Crystal, Symmetry, System, experiment, Functional, Remark, Result
A15 Nb3Sb, -, -, -, DFT (PBEsol), -, D(E) averaged from about 0.4 eV below to about 0.4 eV above E_F 0.742 states/eV per atom; shear modulus (VRH average) 90.88 GPa; Hill Young's modulus E_H 234.9 GPa; elastic stiffness coefficient c11 340.5 GPa; elastic stiffness coefficient c12 112.7 GPa; elastic stiffness coefficient c44 78.11 GPa
SnZnAg2Ba, Imm2, -, -, DFT (PBEsol), -, calculated band gap 0.00 eV
ordered Sc0.5Ga0.5N, R3m, constrained to the ScAlN2 lattice, -, PBEsol0, -, calculated band gap 4.21 eV
Ba2Zn2O2SeTe, P3m1, -, -, r²SCAN+D3(BJ), -, heat of formation -1.91 eV per atom
Mo2Nb2CN3, P3m1, -, -, DFT-LDA, -, D(E) averaged from about 0.2 eV below to about 0.2 eV above E_F 0.267 states/eV per atom
GaFe2, I4/mcm, -, -, r²SCAN+rVV10, -, heat of formation 0.11 eV per atom
tristrontium aluminate (Sr3Al2O6), I4/mmm, -, Sr3Al2O6 (Pa-3): band gap 6.3 eV, hybrid DFT (HSE06), -, calculated minimum vertical band gap 3.862 eV; reciprocal of the direction-averaged inverse hole effective mass 1.049 m0
AlScBi2O6, R3, -, -, Hartree-Fock, doubtful, polycrystalline shear wave velocity 2.485 km/s; Θ_D (elastic) 348.8 K
VRu2Ta2N5, P-6m2, -, -, DFT (r2SCAN), -, calculated density 11.16 g/cm³; mean nearest-neighbor separation 2.101 Å; lattice parameter a 2.905 Å; lattice parameter c 13.95 Å; average Ru-site bond length (6 nearest neighbors) 2.247 Å
Sn2Cu4Ti3, P-62m, -, -, hybrid DFT (HSE06), -, calculated band gap 0.00 eV
CoMnTe, F-43m, -, -, PBEsol+DMFT, -, max. long-lived d moment (PM state) 3.622 Bohr magnetons; highest instantaneous on-site magnetic moment of the d electrons 3.753 Bohr magnetons
CaFr2Cl4, I4/mmm, -, -, DFT (PBEsol), -, electron effective mass m* 0.36 m0
SnCdAg2Se2S2, Pm, -, -, PET-OMAD-S (machine-learned potential), -, heat of formation -0.26 eV per atom
W4ZrSc, F-43m, (111) in-plane biaxial strain of -1.5%, -, PET-OMAD-S (machine-learned potential), without LO-TO splitting, highest phonon wavenumber at q = 0 (without LO–TO splitting) 272 1/cm
Cd2K2OSe2, C2/m, (010) in-plane biaxial strain of -3%, -, DFT (PBEsol), -, calculated band gap 1.35 eV
HfLa2MgO6, C2/m, -, -, DFT (r2SCAN), doubtful, reciprocal of the direction-averaged inverse hole effective mass 1.114 m0
Mo2WVSi8, P4/mmm, -, -, DFT (PBEsol), -, calculated band gap 0.00 eV
WRuRhPt, Pmmm, -, -, DFT-LDA, -, average volume per atom 13.9 A^3/atom
CdAg2GeS4, I-42m, "+2% uniaxial deformation along [100], cell otherwise fixed", -, PET-OMat-S (machine-learned potential), without LO-TO splitting, highest phonon wavenumber at q = 0 (without LO–TO splitting) 334 1/cm
cadmium gallium oxide (CdGa2O4), P-42m, "under biaxial strain of +2.4% in the (001) plane, other dimensions fixed", "unstrained CdGa2O4 (Fd-3m): band gap 3.5 eV (powder, diffuse reflectance)", r²SCAN0, -, calculated minimum vertical band gap 3.992 eV
PtV2S2Se4, P3m1, -, -, DFT-LDA, doubtful: it includes the strain energy of another functional's geometry, heat of formation -0.57 eV per atom
rhombohedral Sb, R-3m, +0.5% biaxial strain in the (11-20) plane, -, DFT (r2SCAN), -, softest optical mode frequency at q = 0 (negative if unstable) 114.2 1/cm
ordered W0.5Mo0.5Si0.25Ge1.75, I4mm, -, -, DFT (r2SCAN), -, calculated density 10.22 g/cm³; mean nearest-neighbor separation 2.651 Å; lattice parameter a 4.679 Å; lattice parameter c 16.27 Å; mean separation ⟨d⟩ between germanium and its 10 closest neighbors 2.712 Å; mean separation ⟨d⟩ between silicon and its 10 closest neighbors 2.692 Å
ScGeSbTe4, R3m, -, -, r²SCAN+rVV10, -, heat of formation -0.55 eV per atom
RbCdP, P-6m2, -, -, PET-OMat-S (machine-learned potential), -, heat of formation -0.32 eV per atom
ordered Al0.25Sc0.25In0.5N, P2/m, -, -, PET-OMAD-S (machine-learned potential), -, heat of formation -0.68 eV per atom
Ta2Li, P21/m, at 10 GPa, -, DFT (r2SCAN), -, softest optical mode frequency at q = 0 (negative if unstable) 59.53 1/cm
ordered AlW0.5Mo0.5, Fm-3m, -, -, DFT (r2SCAN), -, softest optical mode frequency at q = 0 (negative if unstable) 99.20 1/cm
NiV5, Cmmm, -, -, MEAM (force field), -, average volume per atom 13.2 A^3/atom
B2 RuTi, -, "ε_[111] = -3%, uniaxial", -, SevenNet-l3i5 (machine-learned potential), -, strain energy per atom 7.045 meV atom⁻¹; applied uniaxial stress (σ > 0 for tension) -5.192 GPa
lanthanum orthoantimonate (LaSbO4), C2/c, -, -, TASK, -, electron effective mass m* 0.58 m0
ordered InAs0.8Sb0.2, I-4, [001]–[110] shear strain: +1.2%, -, DFT (PBEsol), -, strain energy per atom 0.407 meV atom⁻¹; tangential stress 0.380 GPa